DFT results

At the r2SCAN+rVV10 level, Cd2SeTe [P4/nmm] shows a density of states N(E) averaged over approximately EF ± 0.2 eV of 0.215 states/eV per atom.

At the HISS level, Ag2CuAl [P4/mmm] (remark: doubtful: it relaxed to a cell whose proportions differ from the given one's by over 8%) shows a calculated band gap Eg of 0.00 eV.

At the r2SCAN+rVV10 level, ScGe2SbTe5 [P3m1] shows a conduction-band effective mass of 0.33 mₑ.

According to PBEsol, a nanosheet of FeCoPI (under an in-plane biaxial strain of +3%) (remark: doubtful) has a vacuum work function of 3.17 eV.

At the GFN1-xTB (tight binding) level, HfTi3O8 [Immm] (+0.8% strain applied along the [100] axis) (remark: doubtful) shows a conduction-band effective mass of 1.35 mₑ.

According to DD-RSH-CAM+SOC, SnPt2S3Se3 [P3m1] has a calculated band gap Eg of 0.98 eV.

At the HSE06 level, uranium diantimonide [P4/nmm] (remark: not the ground state; doubtful: differences from other cells or methods may come from unequal k-meshes, smearings or other settings) shows a spin polarisation near the Fermi level of 11.74 %.

At the r2SCAN level, BaSrHfS4 [Cmmm] (biaxially strained by +1% in the (001) plane) (remark: doubtful) shows a direction-averaged hole mass mh (harmonic mean) of 0.903 mₑ.

At the r2SCAN level, Co2NiO3 [P-3m1] (remark: not the ground state; doubtful) shows a net spin moment of 0.67 μB per atom.

At the MACE-MPA-0 (machine-learned potential) level, CZTS [Ama2] shows a V/N of 20.4 Å³/atom. Experiment gives Cu2ZnSnS4 (I-4) a volume of 20.02 Å³/atom (293 K, diffraction).

According to r2SCAN+D3(BJ), C8H18As2O4 [C2/m] (remark: doubtful) has a direction-averaged hole mass mh (harmonic mean) of 4.075 mₑ.

At the r2SCAN level, YFe2Al2 [I4/mmm] (AFM stacking of FM (110) layers) shows a net spin moment of 0.00 μB per atom.